First-principles data

Formula & Space group & experiment & Functional & Shear modulus of elasticity [GPa] & Young's modulus [GPa] \\
\hline
rhombohedral Ti3Li2N4 & R-3m & - & DFT-r2SCAN & 150 & 352 \\
orthorhombic WSnO4 & - & - & DFT-r2SCAN & 44 & 111 \\
NaCu3Ru4O12 & Im-3 & - & DFT-r2SCAN & 105 & 274 \\
triclinic CoGa5B6O18 & P-1 & - & DFT-r2SCAN & 123 & 311 \\
tetragonal Ga3NiYCa & P-4m2 & - & DFT-PBEsol & 41 & 104 \\
cubic Au6NiMg9 & Pm-3m & - & DFT-r2SCAN & 30 & 80 \\
monoclinic Al5AgTe2Se6 & C2 & - & r2SCAN+rVV10 & 22 & 55 \\
triclinic Mo12Mg11O48 & P-1 & - & r2SCAN+U & 34 & 84 \\
triclinic Cd8Mn7Hf6 & P-1 & - & DFT-r2SCAN & 43 & 109 \\
trigonal MoNbTi & P3m1 & - & DFT-PBEsol & 47 & 130 \\
FeAlSi4O11 & P1 & - & r2SCAN+U & 28 & 71 \\
monoclinic Ga2Ag2Te3Se & C2 & - & r2SCAN+rVV10 & 17 & 46 \\
rhombohedral Ca2Sr2KN2ClF2 & R3m & - & DFT-r2SCAN & 33 & 84 \\
orthorhombic AlBe2HgCuTe5 & C222 & - & DFT-r2SCAN & 27 & 70 \\
cubic Y2O3 & Pn-3m & Y2O3 (Ia-3): shear modulus = 66.3 GPa (single crystal, 295 K, Brillouin spectroscopy), Young's modulus = 179.8 GPa (polycrystal, 99.7% dense, ultrasonic) & DFT-r2SCAN & 71 & 184 \\
tetragonal PdSe & P4_2/mbc & - & DFT-r2SCAN & 25 & 69 \\
Ni2RuWRe2O11F & P-1 & - & DFT-r2SCAN & 91 & 238 \\
Ga9Al7O24 & R3 & - & DFT-r2SCAN & 124 & 317 \\
Sc10Zr5Ru10Ag9Si & I4 & - & DFT-r2SCAN & 55 & 143 \\
orthorhombic HgAuW2Nb4 & Pmma & - & DFT-r2SCAN & 54 & 149 \\
wurtzite BeSe & - & - & DFT-r2SCAN & 56 & 136 \\
orthorhombic Mo2HfMnMg2Ba6O18 & Immm & - & DFT-r2SCAN & 89 & 220 \\
cubic Ga3Fe9Ti4 & Pm-3m & - & DFT-r2SCAN & 49 & 132 \\
LiScTe2 & P3m1 & - & DFT-r2SCAN & 11 & 30 \\